{"compound": "SnGeO2", "space_group": "Cmc21", "method": "rev-vdW-DF2", "conduction-band effective mass [m_e]": 0.45}
{"compound": "K4AgInH8", "space_group": "Cmmm", "method": "DFT (PBE)", "D_calc [g/cm3]": 2.216, "mean NN distance [Å]": 2.105, "lattice parameter a [Å]": 7.863, "b [Å]": 8.105, "c-axis lattice parameter [Å]": 9.102, "mean distance d_avg of the 8 nearest atoms from the K site [Å]": 2.947}
{"compound": "tetragonal indium gallium phosphide (In₂GaP₃)", "space_group": "I4̄m2, tetragonal", "method": "DFT (PBE)", "lattice parameter a [Å]": 4.100, "c-axis lattice parameter [Å]": 17.49, "D_calc [g/cm3]": 4.432, "mean NN distance [Å]": 2.493}
{"compound": "L12 TaRh3", "space_group": "Pm-3m", "method": "vdW-DF-cx", "ΔEf [eV/atom]": -0.61}
{"compound": "cubic zirconium ruthenium carbide (ZrRu₃C)", "space_group": "Pm3̄m, cubic", "method": "DFT (PBE)", "bulk elastic modulus [GPa]": 261}
{"compound": "cubic aluminum antimonide (AlSb)", "space_group": "F4̄3m, cubic", "system": "under uniaxial strain of +0.8% in the [110] direction", "method": "PBE+D3(BJ)", "remark": "without LO-TO splitting", "highest phonon wavenumber at q = 0 (without LO–TO splitting) [cm⁻¹]": 317, "measured": "unstrained AlSb (F-43m): highest zone-centre phonon = 319 cm⁻¹ (infrared reststrahlen reflectivity)"}
{"compound": "tetragonal Pt₂LiIn intermetallic", "space_group": "P4/mmm, tetragonal", "method": "DFT (PBEsol)", "D_calc [g/cm3]": 13.94, "mean NN distance [Å]": 2.754, "lattice parameter a [Å]": 4.030, "c-axis lattice parameter [Å]": 3.756, "mean distance d_avg of the 12 nearest atoms from the Li site [Å]": 2.786}
{"compound": "tetragonal lanthanum scandium zinc carbide (La₃Sc₃Zn₂C₂)", "space_group": "P4̄m2, tetragonal", "method": "DFT (PBEsol)", "DOS within ~0.2 eV of EF [states/eV per atom]": 0.877}